{"compound": "Sr3NbAs3O", "space_group": "Pnma", "method": "HSE06", "calculated band-gap energy [eV]": 1.76}
{"compound": "Nb2Zn2Mg2O9", "space_group": "No. 165", "system": "gap: G0W0", "method": "the Bethe-Salpeter equation (on r2SCAN's bands, from G0W0's gap)", "calculated optical gap (first bright exciton, based on the G₀W₀ band gap) [eV]": 4.57}
{"compound": "Pd3LaSi2", "space_group": "No. 191", "method": "r²SCAN", "average volume per atom [Å³ per atom]": 17.8}
{"compound": "Ru2TaTi", "space_group": "No. 166", "method": "r²SCAN", "average volume per atom [Å³ per atom]": 15.1}
{"compound": "KAsSe2", "space_group": "No. 2", "method": "an optimally tuned hybrid (PBE-based, with a spin-orbit correction)", "calculated direct–fundamental bandgap difference (optimally tuned hybrid functional) [eV]": 0.21}
{"compound": "CsCdBr3", "space_group": "P63/mmc", "method": "r2SCAN+rVV10", "static dielectric constant κ": 8.1}
{"compound": "BiPbO2Cl", "space_group": "No. 107", "method": "r²SCAN", "average volume per atom [Å³ per atom]": 19.6, "experimental value": "BiPbO2Cl (Cmcm): volume = 19.49 Å³/atom (diffraction)"}
{"compound": "Al4Zr2C5", "space_group": "No. 166", "method": "r²SCAN", "average volume per atom [Å³ per atom]": 12.0, "experimental value": "Al4Zr2C5 (R3m): volume = 11.86 Å³/atom (diffraction)"}